Computed values

Si3Ge3N8 in Cc, Se substituting for N (site 4 of 8), 1 in 16
functional: GGA-PBEsol
substitution energy E_sub: 5.73 eV

TiSe2, isolated sheet
functional: GGA-PBEsol
remark: doubtful
electron work function: 5.41 eV

monoclinic PtSSe in P2_1/m, isolated sheet, 2-layer-thick film
functional: vdW-DF-cx
electron affinity (EA): 4.80 eV

rhombohedral ordered AlP0.5As0.5 in R3m, neutral missing aluminum atom (next to 1 As and 3 P), 28-atom supercell
functional: GGA-PBEsol
remark: doubtful: the moment doesn't fit the electron count, so bands are partly filled on this k-mesh
total magnetic moment per cell: 1.667 μB
maximum local spin moment: 0.117 μB

GeSi3O8 in Cmmm
functional: HSE
theoretical largest spacing between adjacent energy levels near the Fermi level: 5.988 eV
theoretical occupied-unoccupied gap: 5.988 eV

LuNbO4 in P2/c
functional: GGA-PBEsol
E_f: -3.24 eV/atom

ZrTaMoWSi8 in P2
functional: PET-OMAD-S (machine-learned potential)
Hill shear modulus: 111.9 GPa
polycrystalline Young's modulus (Hill): 276.4 GPa
maximum phonon frequency at Γ (simulation cell): 427.3 cm^-1
mixing energy relative to ZrTaW2Si8 and ZrTaMo2Si8 in the C222 structure: -0.278 meV atom⁻¹

trigonal WMoS2Se2 in P3m1, tellurium replacing selenium (site 1 of 4), substituted fraction x = 1/16
functional: DFT-LDA
theoretical largest spacing between adjacent energy levels near the Fermi level: 0.605 eV
theoretical occupied-unoccupied gap: 0.605 eV
lab value: WMoS2Se2 (alloy, P63/mmc): optical gap = 1.74 eV (nanostructure, UV-Vis absorbance)

zircon-type ThGeO4
functional: GGA-PBEsol
static ε_r: 14.3

NiAl3 in Pnma, (010) surface, 7.3 Å film
functional: optB88-vdW
DOS near E_F (about ±0.2 eV): 0.483 states/eV per atom

Hf3ZrO8 in Pmm2, Ta substituting for Hf (site 2 of 2), 1 in 6
functional: GGA-PBE
lattice parameter along the a axis: 3.595 Å
length of lattice vector b: 7.205 Å
unit-cell parameter c: 5.229 Å
average distance from the dopant site to its 4 nearest neighbors: 2.008 Å
lattice volume change on a per-atom basis: -0.145 %

(11-20) wurtzite GaAs surface in P6_3mc, 6.1 Å thin film
functional: GGA-PBE
electron affinity (EA): 4.40 eV
lab value: GaAs (F-43m): electron affinity = 4.07 eV (300 K)

(11-20) TlInS2-II surface, 5.8 Å thin film
functional: GGA-PBEsol
electron affinity (EA): 4.01 eV

LaYO3 in P-3m1, (11-20) surface, 5.6 Å film
functional: GGA-PBE
electron affinity (EA): 0.75 eV

(11-20) rhombohedral BeZnSTe surface in R3m, 3.9 Å thin film
functional: GGA-PBE
electron affinity (EA): 2.85 eV

(11-20) rhombohedral AlBN2 surface in R3m, 4.3 Å thin film
functional: HSE06@PBE
electron affinity (EA): 3.30 eV

(11-20) rhombohedral LaOF surface in R-3m, 6.0 Å thin film
functional: GGA-PBEsol
mean nearest-neighbour (NN) spacing: 2.381 Å
geometric slab thickness excluding atomic radii: 4.064 Å
minimum distance between any two atoms: 2.293 Å

TaNbN2 in P-6
functional: GGA-PBE
DOS near E_F (about ±0.4 eV): 0.129 states/eV per atom

Bi3Se2S in P-3m1, (11-20) surface, 6.8 Å film
functional: GGA-PBE
remark: doubtful
DOS near E_F (about ±0.2 eV): 0.561 states/eV per atom

TiO2-II in Pbcn, neutral He interstitial, 24-atom cell
functional: r²SCAN
largest displacement magnitude among host-lattice atoms: 0.088 Å

2H-AgCoO2 in P6_3/mmc, neutral missing cobalt atom, 32-atom supercell
functional: vdW-DF-cx
total magnetic moment per cell: 2.986 μB
maximum local spin moment: 0.538 μB

Hf in Fm-3m, neutral Hf interstitial, 27-atom cell, from the pure elements
functional: GGA-PBEsol
remark: doubtful
formation energy E_f: 4.37 eV

(110) α-YbH2 surface, 5.9 Å thin film
functional: HSE
remark: 4f levels left out
theoretical band-gap energy: 3.72 eV

La2AgCuSb4 in P-4m2, neutral Sb vacancy (site 2 of 3), 32-atom cell
functional: GGA-PBE
avg. 1NN radial relaxation around the defect (+ outward, − inward): -0.017 Å
largest displacement magnitude among host-lattice atoms: 0.057 Å